Computed values

antiferroelectric potassium cyanide
functional: RPBE
volume: 25.9 Å^3/atom

barium orthovanadate (R$\bar{3}$m, no. 166)
functional: r2SCAN+D3
remark: the highest of several in any direction
LO(Γ) frequency: 939 cm⁻¹

Ba$_3$ClO$_{10}$P$_3$ (Pca2$_1$, no. 29), r2SCAN-optimized structure
functional: G0W0@HSE06
calculated band gap E$_g$: 8.86 eV

pyrite-type manganese disulfide
functional: r²SCAN
bulk modulus B: 66 GPa
experimental value: bulk modulus 76 GPa (hauerite, static compression)

cobalt disulfide (Pa$\bar{3}$, no. 205)
functional: revPBE+D3
bulk modulus B: 129 GPa
experimental value: bulk modulus 118.3 GPa (cattierite, single crystal, linear P-V fit to 3.6 GPa, static compression)

corundum-type V2O3 (R-3c)
functional: r2SCAN+D4
longitudinal sound velocity: 8.04 km/s
S-wave velocity V$_S$: 4.27 km/s
Debye temperature: 660 K
experimental value: longitudinal speed of sound 7.517 km/s (α-Al2O3 type (trigonal), single crystal, 273 K, Hill average, ultrasonic pulse), transverse speed of sound 4.058 km/s (α-Al2O3 type (trigonal), single crystal, 273 K, Hill average, ultrasonic pulse), Debye temperature 621.3 K (α-Al2O3 type (trigonal), single crystal, 273 K, from elastic constants, from Hill average moduli, ultrasonic pulse)

Cu$_2$Sc (I4/mmm, no. 139)
functional: r2SCAN+D3
unit-cell edge length a: 3.241 angstrom
cell length c: 8.272 angstrom

cubic rubidium borohydride (F$\bar{4}$3m, no. 216)
functional: BLYP
E$_f$: -0.45 eV per atom
experimental value: RbBH4 (Fm-3m): formation enthalpy -246 kJ/mol (298 K)

tetragonal perovskite barium titanate
functional: r2SCAN+rVV10
E$_f$: -3.49 eV per atom
experimental value: formation enthalpy -1659.8 kJ/mol (298 K)

berndtite (tin disulfide) (P$\bar{3}$m1, no. 164)
functional: r²SCAN
bulk modulus B: 25 GPa
experimental value: bulk modulus 29 GPa (berndtite, single crystal, isothermal, linear P-V fit to 5 GPa, static compression)

zinc phosphorus trisulfide (C2/m, no. 12), r2SCAN+rVV10 optimized structure
functional: evGW0
calculated band gap E$_g$: 3.67 eV
experimental value: optical gap 3.4 eV

Os (P63/mmc)
functional: rVV10
G$_{iso}$: 248 GPa
isotropic Young's modulus: 611 GPa
Poisson coefficient ν in the isotropic approximation: 0.229
elastic constant C$_{11}$: 695 GPa
elastic constant C$_{12}$: 208 GPa
elastic constant C$_{13}$: 202 GPa
experimental value: shear modulus 275.2 GPa (single crystal, Hill average of measured single-crystal constants), Young's modulus 675.2 GPa (single crystal, Hill average of measured single-crystal constants), Poisson's ratio 0.25 (hcp, 298 K, annealed), C11 749.5 GPa (single crystal, 300 K), C12 229.9 GPa (single crystal, 300 K), C13 217.8 GPa (single crystal, 300 K)